Simulation summary

Zr4Ta2Pd16Ga7 (space group P4/mmm) by r2SCAN meta-GGA => formation energy -0.65 eV per atom
rutile RuO2 by r2SCAN meta-GGA => formation energy -1.19 eV per atom; vs lab value: formation enthalpy -313.5 kJ/mol (298.15 K, solid-electrolyte emf with measured heat capacities)